First-principles data

Task: estimate the DD-r2SCANH result for a neutral tellurium-on-arsenic antisite defect in CrAsTe (P213, no. 198) (24-atom cell).
Answer: calculated widest gap near the Fermi level 0.749 eV, calculated gap between filled and empty levels 0.000 eV, net spin moment of the cell 25 μB and largest spin moment on one atom 3.361 μB

Q: What does DD-RSH-CAM give for Li2MgMnF6 (R3, no. 146)?
A: The calculated widest gap near the Fermi level is 10.89 eV, the calculated gap between filled and empty levels is 10.89 eV and the largest spin moment on one atom is 4.530 μB.

Q: What does hybrid DFT (HSE06) give for a neutral potassium monovacancy in K2Ag2ZrTe4 (C2, no. 5) (36-atom cell)?
A: The calculated widest gap near the Fermi level is 1.942 eV and the calculated gap between filled and empty levels is 0.000 eV.

Q: What does optB88-vdW give for AgAuS (P21/m, no. 11)?
A: The calculated widest gap near the Fermi level is 0.379 eV and the calculated gap between filled and empty levels is 0.379 eV.

Q: What does DFT (PBEsol) give for scandium incorporated on the yttrium sublattice in Y2LuAlO6 (R-3, no. 148) (1 in 8)?
A: The calculated widest gap near the Fermi level is 4.092 eV and the calculated gap between filled and empty levels is 4.092 eV.

Q: What does DFT (r2SCAN) give for GaAl2P2Sb (Imm2)?
A: The calculated widest gap near the Fermi level is 1.099 eV and the calculated gap between filled and empty levels is 1.099 eV.

Task: estimate the hybrid DFT (HSE06) result for a neutral scandium-on-gallium antisite defect in Sc2Ga2GeO8 (C2/m, no. 12) (26-atom cell).
Answer: calculated widest gap near the Fermi level 5.013 eV and calculated gap between filled and empty levels 5.013 eV

When BaZnOS (Cmcm) is measured, the band gap is 3.9 eV (powder, diffuse reflectance).
Q: What does hybrid DFT (HSE06) give for BaZnOS (Pca21, no. 29)?
A: The calculated widest gap near the Fermi level is 3.059 eV and the calculated gap between filled and empty levels is 3.059 eV.

In experiments on undoped V2O5 (Pmmn), the band gap is 2.23 eV.
Q: What does hybrid DFT (HSE06) give for As substituting for V in alpha-V2O5 (Pmmn) (12.5% As) (remark: doubtful: it relaxed to a cell whose proportions differ from the given one's by over 8%)?
A: The calculated widest gap near the Fermi level is 2.896 eV and the calculated gap between filled and empty levels is 2.896 eV.

In the lab, undoped RuSi (P213) shows a band gap of 0.31 eV (activated resistivity).
Task: estimate the hybrid DFT (HSE06) result for iron incorporated on the silicon sublattice in FeSi-type RuSi (P213, no. 198) (1 in 16) (remark: doubtful: the cell isn't fully relaxed).
Answer: calculated widest gap near the Fermi level 0.434 eV, calculated gap between filled and empty levels 0.000 eV, net spin moment of the cell 4 μB and largest spin moment on one atom 3.631 μB

Measurements on In0.2Al0.8N (alloy, P63mc) find a band gap of 4.44 eV (film, in the basal plane, 300 K, spectroscopic ellipsometry).
Q: What does r2SCAN+D4 give for a neutral indium-on-aluminum antisite defect (site 1 of 2) in ordered In0.2Al0.8N (Imm2, no. 44) (50-atom cell)?
A: The calculated widest gap near the Fermi level is 2.575 eV and the calculated gap between filled and empty levels is 2.575 eV.

Task: estimate the DFT (LDA) result for niobium incorporated on the germanium sublattice in Sr2GeO4 (P21/c, no. 14) (1 in 4).
Answer: calculated widest gap near the Fermi level 3.311 eV and calculated gap between filled and empty levels 0.000 eV